First-principles data

Calculations on Ag2MgS4Si (space group I-42m, no. 121) (with the lattice vectors of MgAg2GeS4) with B3PW91 yield a calculated E_gap of 2.87 eV.
With mBJ, we obtain for Sc3GaN4 (space group Cmmm) (-1% biaxial strain in the (010) plane) a calculated E_gap of 1.50 eV.
With HSE06, we obtain for AsNO (space group P3_2, no. 145) a calculated E_gap of 3.81 eV.
Measurements on In5P2As3 (alloy, F-43m) find a band gap of 0.79 eV (film, 77 K, photoluminescence). With LDA, we obtain for In5P2As3 (space group C2) a calculated E_gap of 0.00 eV.
When Al0.5In0.5N (alloy, wurtzite, P63mc) is measured, the optical gap is 2.56 eV (film, sputtered on sapphire, degenerate n-type 10^20-10^21 cm-3, Burstein-Moss shifted). Calculations on AlInN2 (space group P3m1, no. 156) with r²SCAN0 yield a calculated E_gap of 3.10 eV.
In the lab, unstrained IrMo3 (Pm-3n) shows a band gap of 0 eV (a metal, no gap). Calculations on A15 IrMo3 (under uniaxial strain of +1% in the [111] direction) with HSE06 yield a calculated E_gap of 0.00 eV.
Calculations on CdHg2S5SeZn3 (space group Cm, no. 8) with HSE06 yield a calculated E_gap of 1.40 eV.
Calculations on Au2RhSc (space group P4/mmm, no. 123) (under uniaxial strain of +1.5% in the [110] direction) with mBEEF yield a calculated E_gap of 0.00 eV.
Calculations on La2SSb (space group C2/m, no. 12) with HSE03 yield a calculated E_gap of 0.00 eV.
Calculations on Al3As2N (space group Cmc2_1, no. 36) with r²SCAN+rVV10 yield a calculated E_gap of 1.95 eV.
In the lab, HfO2 (phase not stated) shows a band gap of 5.8 eV (approximate value). With MN12-SX, we obtain for polar orthorhombic HfO2 (space group Pca2_1, no. 29) a calculated E_gap of 6.16 eV.
Calculations on In4Al3P7 (space group R3m) with HSE06 yield a calculated E_gap of 1.98 eV.
Calculations on Ca2HfSe4 (space group I4/mmm, no. 139) with HSE06 yield a calculated E_gap of 0.53 eV.
Calculations on Al4AuPdY2 (space group Amm2, no. 38) with HSEsol yield a calculated E_gap of 0.00 eV.
With r²SCAN, we obtain for Ba4SeTe3 (space group Pmmm) a calculated E_gap of 2.01 eV.
Calculations on Cl6Na2PbSn (space group R3, no. 146) (under uniaxial strain of -2% in the [0001] direction) with LDA yield a calculated E_gap of 3.29 eV.
With r²SCAN, we obtain for NbTiZn2 (space group P4/mmm, no. 123) a calculated E_gap of 0.00 eV.
Calculations on CoCuSn2 (space group I-4m2, no. 119) with PBEsol+SOC yield a calculated E_gap of 0.00 eV.
Calculations on Cu2Mg3Sn (space group P4/mmm, no. 123) with r²SCAN yield a calculated E_gap of 0.00 eV.
With rev-vdW-DF2, we obtain for Al2AsIn2P3 (space group R3m, no. 160) (ε = +2% along [0001], all other strain components zero) a calculated E_gap of 0.68 eV.
With LC-ωPBE, we obtain for CaMnO6Si2 (space group R-3, no. 148) (under uniaxial strain of -3% in the [11-20] direction) a calculated E_gap of 8.70 eV.
In experiments on unstrained LiO (P63/mmc), the optical gap is 3.0 eV (powder, 295 K, UV/Vis diffuse reflectance). With DD-RSH-CAM, we obtain for LiO (space group P4_2/mnm, no. 136) (under uniaxial strain of -1.6% in the [100] direction) a calculated E_gap of 9.03 eV.
With r²SCAN, we obtain for Co2GeZn2 (space group P-3m1, no. 164) (ε = -2.4% along [11-20], all other strain components zero) a calculated E_gap of 0.00 eV.
With vdW-DF-cx, we obtain for AgBrI2K2 (space group Immm, no. 71) (with the lattice vectors of K2NaI2Br) a calculated E_gap of 2.12 eV.